HISS run on trigonal ZrHf2Se4Te2 (space group P3m1) (remark: doubtful) finished: calculated minimum direct energy gap = 1.193 eV
GGA-PBEsol run on rhombohedral NbGaF6 (space group R-3) finished: lowest optical-branch frequency at the BZ center (negative for an imaginary mode) = 11.66 cm⁻¹, ε∞ (isotropic average) = 2.240, mean long-wavelength refractive index = 1.497, optical birefringence (extraordinary minus ordinary) = 0.003
GGA-PBEsol run on cubic Rb3BiSe4 (space group I-43m) (remark: doubtful) finished: static dielectric constant κ = 9.5
r²SCAN run on B2 MnPd (space group Pm-3m), -2% biaxial strain in the (110) plane (remark: not the ground state) finished: calculated energy band gap = 0.00 eV [measured: unstrained MnPd (P4/mmm): band gap 0 eV (metallic, no gap)]
GGA-PBEsol run on Y6MoO12 (space group R-3), -3% uniaxial strain along [11-20] (remark: without LO-TO splitting) finished: highest-frequency Γ mode without LO–TO splitting = 754 cm⁻¹
GGA-PBEsol run on monoclinic KNa2POS3 (space group Cm), (001) in-plane biaxial strain of +3% finished: atomic volume = 22.0 Å3/atom
r²SCAN run on fluorite ThO2, ε_[111] = -2.25%, uniaxial (remark: without LO-TO splitting) finished: highest-frequency Γ mode without LO–TO splitting = 461 cm⁻¹ [measured: unstrained ThO2 (Fm-3m): highest zone-centre phonon 465.7 cm⁻¹ (Raman)]
GGA-PBEsol run on trigonal CsNaZn2P2 (space group P-3m1) finished: atomic volume = 23.4 Å3/atom
HSE run on BaSrBiSbO6 (space group Cm) finished: calculated energy band gap = 2.97 eV
GGA-PBEsol run on monoclinic Hg2Cd2Se3Te (space group Pm), (100) in-plane biaxial strain of -1.5% finished: atomic volume = 29.4 Å3/atom
GGA-PBEsol run on NiZnF4 (space group I-4) finished: calculated energy band gap = 0.00 eV
PET-OMat-S (machine-learned potential) run on trigonal BaLaAu2As2 (space group P-3m1) finished: lowest optical-branch frequency at the BZ center (negative for an imaginary mode) = 54.93 cm⁻¹
MACE-MPA-0 (machine-learned potential) run on tetragonal TaPd6Zn (space group P4/mmm) finished: B0 = 176 GPa
HSE run on C11b Cr2Al, (110) plane strained biaxially by +1.6%, remaining dimensions unchanged (remark: without LO-TO splitting) finished: highest-frequency Γ mode without LO–TO splitting = 428 cm⁻¹
GGA-PBEsol run on Ti4CuGa (space group I422) (remark: doubtful) finished: resistivity ρ at 300 K = 122.7 μΩ cm
r²SCAN run on orthorhombic ZnNi2In (space group Pmm2), cell parameters taken from ZnPt2In finished: calculated energy band gap = 0.00 eV
r²SCAN run on ZnTe (space group F-43m), -2.4% uniaxial strain along [110] finished: atomic volume = 28.2 Å3/atom [measured: unstrained ZnTe (F-43m): volume 28.22 Å³/atom (diffraction)]
GGA-PBEsol run on cubic Ca3InN (space group Pm-3m) finished: DOS near EF (about ±0.2 eV) = 0.689 states/eV per atom, directionally averaged bare plasma frequency = 3.561 eV, direction-averaged ρλ = 16.82 10⁻¹⁶ Ω m²
r²SCAN run on rhombohedral In5Ga2Sb3As4 (space group R3m), ε_[0001] = -3.6%, uniaxial finished: strain energy Es = 11.20 meV per atom, longitudinal stress in uniaxial tension (+) or compression (−) = -3.295 GPa
GGA-PBEsol run on rhombohedral AuSiAs (space group R3m) finished: B0 = 72 GPa
evGW0@r2SCAN run on trigonal ScCu3Al2O6 (space group P-3m1) finished: calculated minimum direct energy gap = 3.427 eV
HSE12 run on trigonal TiZrTaSe6 (space group P3m1), (0001) plane strained biaxially by +1.5%, remaining dimensions unchanged finished: DOS near EF (about ±0.2 eV) = 0.281 states/eV per atom
rigid-ion Morse (force field) run on NaCl-type BaO, (001) in-plane biaxial strain of -0.5% (remark: without LO-TO splitting) finished: highest-frequency Γ mode without LO–TO splitting = 282 cm⁻¹ [measured: unstrained BaO (Fm-3m): highest zone-centre phonon 146 cm⁻¹ (infrared TO mode)]
GGA-PBEsol run on tetragonal ScB4N5 (space group I-4m2), cell parameters taken from AlB4N5 finished: DOS near EF (about ±0.2 eV) = 0.083 states/eV per atom
GGA-PBEsol run on β-Si3N4 (space group P63/m), shear strain of +2.25% between the [0001] and [11-20] directions finished: calculated energy band gap = 4.19 eV [measured: unstrained Si3N4 (amorphous): band gap 5.0 eV (approximate value)]
GGA-PBEsol run on trigonal Sr3Li2Mg2P4 (space group P-3m1) finished: E_form = -1.00 eV per atom
rVV10 run on trigonal In3Ga5Se5S3 (space group P3m1) finished: B0 = 31 GPa
GGA-PBEsol run on trigonal BaSi2 (space group P-3m1), (0001) in-plane biaxial strain of +0.75% finished: DOS near EF (about ±0.2 eV) = 0.384 states/eV per atom, average Fermi velocity = 5.850 10⁵ m/s, directionally averaged bare plasma frequency = 4.101 eV, bare in-plane plasma frequency ωp,ab = 4.421 eV, Drude plasma energy ħω_p along the c axis = 3.372 eV, direction-averaged ρλ = 20.26 10⁻¹⁶ Ω m²
r²SCAN run on rock-salt ScS, ε_[001] = -0.75%, uniaxial finished: calculated energy band gap = 0.00 eV [measured: unstrained ScS (Fm-3m): band gap 0 eV (a metal, no gap)]
PET-MAD-S 1.6 (machine-learned potential) run on orthorhombic Fr4BiAsSb4 (space group Fmm2) (remark: without LO-TO splitting) finished: highest-frequency Γ mode without LO–TO splitting = 227 cm⁻¹
r2SCAN+SOC run on tetragonal Ti2Pt2Ni2InAl (space group P-4m2) finished: atomic volume = 14.6 Å3/atom
PET-OMAD-S (machine-learned potential) run on AuInSn (space group P4/nmm) finished: C44 = 18.32 GPa, Poisson's ratio νH in the Hill approximation = 0.400